{"formula": "A-type gadolinium sesquioxide", "xc": "PET-OMat-S+D3(BJ) (machine-learned potential)", "atomic volume [Å^3/atom]": 14.1, "expt.": "Gd2O3 (Ia-3): volume = 15.70 Å³/atom (diffraction)"}
{"formula": "Hf4Ta3NbN4 (hafnium tantalum niobium nitride)", "sg": "No. 107", "xc": "SG4", "atomic volume [Å^3/atom]": 13.8}
{"formula": "Co-Cu-Ni compound CoCu3Ni", "sg": "No. 8", "xc": "HSE06", "remark": "doubtful: the cell isn't fully relaxed", "atomic volume [Å^3/atom]": 12.1}
{"formula": "Ni-Ag-Al compound Ni3AgAl4", "sg": "No. 229", "xc": "LDA", "atomic volume [Å^3/atom]": 12.4}
{"formula": "Ca3Cd4", "sg": "Immm", "xc": "BEEF-vdW", "atomic volume [Å^3/atom]": 29.6}
{"formula": "Ba4RhAs (barium rhodium arsenide)", "sg": "No. 2", "xc": "PBEsol", "atomic volume [Å^3/atom]": 46.5}
{"formula": "SnZn2GeAsSb3", "sg": "No. 1", "xc": "r2SCAN", "atomic volume [Å^3/atom]": 28.4}
{"formula": "Zr-Ag-In-Sn compound Zr2Ag2In3Sn", "sg": "No. 69", "xc": "PBEsol", "atomic volume [Å^3/atom]": 20.2}
{"formula": "Pt-Cu compound Pt5Cu3", "sg": "No. 166", "xc": "BEEF-vdW", "atomic volume [Å^3/atom]": 14.7}
{"formula": "Ga2SeS", "sg": "No. 10", "xc": "LDA", "atomic volume [Å^3/atom]": 22.3}
{"formula": "YNi4P2", "sg": "P42/mnm", "xc": "SevenNet-l3i5 (machine-learned potential)", "atomic volume [Å^3/atom]": 12.9}
{"formula": "Ti-Ta-Ru compound Ti3TaRu4", "sg": "No. 123", "xc": "r2SCAN", "atomic volume [Å^3/atom]": 14.7}
{"formula": "Sr-Au-Zn compound SrAu5Zn", "sg": "No. 119", "xc": "r2SCAN", "atomic volume [Å^3/atom]": 19.6}
{"formula": "Rh-Ni compound Rh4Ni5", "sg": "No. 139", "xc": "r2SCAN", "atomic volume [Å^3/atom]": 12.2}
{"formula": "Hf2N2O", "sg": "I4/mmm", "xc": "r2SCAN", "atomic volume [Å^3/atom]": 17.3}
{"formula": "Au-Cu-Sn compound AuCuSn", "sg": "No. 129", "xc": "r2SCAN", "atomic volume [Å^3/atom]": 18.2}